Computed values

crystal; symmetry; system; method; remark; result; experimental value
S(11-20) surface; Pm-3m; slab thickness = 5.3 Å; GGA-PBEsol; -; "⟨dNN⟩ 2.413 angstrom; slab thickness between the outermost nuclei 3.226 angstrom; minimum interatomic distance 2.413 angstrom"; -
GaAl2As2P; Cm; -; GFN1-xTB (tight binding); -; V/N 22.1 Å³ per atom; -
Cl10 Sc7; C2/m; neutral point defect V_Sc (site 3 of 4), 51-site supercell, μ_Cl at the Cl-rich limit; GGA-PBEsol; -; E_f -2.77 eV; -
In5GaTe2Se4; -; sheet; GGA-PBEsol; -; VBM depth below vacuum 5.69 eV; -
Fe5 Ni1(010) surface; Cmmm; slab thickness = 5.9 Å; GGA-PBE; -; WF 4.66 eV; -
MnZnTe2; R3m; (11-20) surface, 6.5 Å film; GGA-PBE; not the ground state; VBM depth below vacuum 4.52 eV; -
In4 S3 Se1; R3m; -; PBE0; -; calculated VBM–CBM gap 1.93 eV; -
Cu1 Ni1 Ru2; R-3m; -; GGA-PBE; -; calculated VBM–CBM gap 0.00 eV; -
InGaN2; Pmn21; -; GW (G0W0@PBE); -; calculated VBM–CBM gap 1.03 eV; In0.5Ga0.5N (alloy, wurtzite, P63mc): band gap = 1.75 eV (film, 295 K, optical absorption)
Al1 Cu2 Ga1 O4(10-10) surface; P-3m1; slab thickness = 10.1 Å; r²SCAN; -; VBM depth below vacuum 4.98 eV; -
Al1 As1 Ga1 Sb1; R3m; neutral point defect Al_Ga, 28-atom supercell, referenced to the pure elements; PET-MAD-S 1.6 (machine-learned potential); -; E_f -0.06 eV; -
Cs2HgCl4; P21; -; GGA-PBEsol; doubtful; hole effective mass (harmonic mean over directions) 1.380 m_0; -
Sn1 Te2; -; ultrathin sheet; GGA-PBEsol; -; WF 5.05 eV; -
Pb4 S3 Se1; Pm-3m; -; HSE06@PBE; -; "calculated largest Eg near the Fermi energy 0.555 eV; calculated energy of the lowest unoccupied state relative to the highest occupied state 0.555 eV"; -
Bi; -; (0001) thin film, t ≈ 8 Å, outermost Bi atoms replaced with Sn; HSE; doubtful: this k-mesh is coarse for a metal; WF 4.32 eV; -
Al1 In1 Mg1 O4; R3m; point defect Fe_Mg, 1 in every 4 substituted; GGA-PBE; doubtful: the moment doesn't fit the electron count, so bands are partly filled on this k-mesh; "M_tot per cell 4.118 μ_B; largest local magnetic moment (spin contribution) 3.563 μ_B"; -
Al4 O8 Si1(001) surface; C2/m; slab thickness = 14.8 Å; GGA-PBEsol; -; "⟨dNN⟩ 1.769 angstrom; slab thickness between the outermost nuclei 14.08 angstrom; minimum interatomic distance 1.724 angstrom"; -
Hf1 O4 W1(100) surface; Pmmm; slab thickness = 7.6 Å; GGA-PBEsol; -; calculated VBM–CBM gap 0.00 eV; -
Co1 Pt1(001) surface; P2/m; slab thickness = 19.4 Å; MEAM (force field); -; surface formation energy 1.97 J/m²; -
Al3 In1 O8 Zn2; P1; neutral point defect V_Al (site 1 of 3), 28-atom supercell; GGA-PBE; -; "average outward relaxation of the first-neighbor shell around the defect 0.187 angstrom; maximum host-atom displacement Δr_max 0.418 angstrom"; -
Cd9 Hg1 S12 Zn2; Cm; -; r2SCAN+D4; doubtful: it includes the strain energy of another functional's geometry; mixing enthalpy with respect to Cm Cd3ZnS4 and Cm Cd3HgS4 -3.405 meV atom⁻¹; -
CoMn; R-3m; (10-10) surface, 3.5 Å film; GGA-PBEsol; doubtful; "⟨dNN⟩ 2.257 angstrom; slab thickness between the outermost nuclei 2.464 angstrom; minimum interatomic distance 2.241 angstrom"; -
wurtzite AlSb(11-20) surface; -; slab thickness = 8.7 Å; GGA-PBEsol; doubtful: it includes the strain energy of another functional's geometry; surface formation energy 0.57 J/m²; -
CsCl-type RuTi(110) surface; -; slab thickness = 12.9 Å; GGA-PBE; doubtful: it includes the strain energy of another functional's geometry; surface formation energy 2.55 J/m²; -
CrNbC2; R-3m; neutral O interstitial, 28-atom cell; r2SCAN+rVV10; -; "density of states within about 0.4 eV of the Fermi energy 0.359 states/eV per atom; DOS spin polarization near EF 17.79 %; M_tot per cell 13.14 μ_B; largest local magnetic moment (spin contribution) 2.179 μ_B"; -
cristobalite SiO2(001) surface; P41212; slab thickness = 5.2 Å; DFT-LDA; -; "⟨dNN⟩ 1.566 angstrom; slab thickness between the outermost nuclei 3.549 angstrom; minimum interatomic distance 1.523 angstrom"; -
Cd1 Mg1 O6 Sn1 Ti1; R3; -; r²SCAN; doubtful: it includes the strain energy of another functional's geometry; mixing enthalpy with respect to R3 Cd2TiSnO6 and R3 Mg2TiSnO6 10.34 meV atom⁻¹; -
Pd1 S1 Se1; Pca21; -; r2SCANh; -; calculated VBM–CBM gap 1.40 eV; Pd1 S1 Se1 (PdS2 type): band gap = 0.65 eV
Nb1 Si8 Ta1 Ti6; Fmmm; -; PET-OMat-S (machine-learned potential); -; K0 139 GPa; -
Ba1 Sr1; Pm-3m; -; GGA-PBE; -; K0 10 GPa; -
Co1 Ni1 Pd2; Pmm2; -; GGA-PBEsol; -; net spin moment 0.80 μB per atom; -
Co2 Fe3 Ni1; P4/mmm; neutral point defect Fe_Co, 24-atom supercell, referenced to the pure elements; DFT-LDA; -; E_f -0.04 eV; -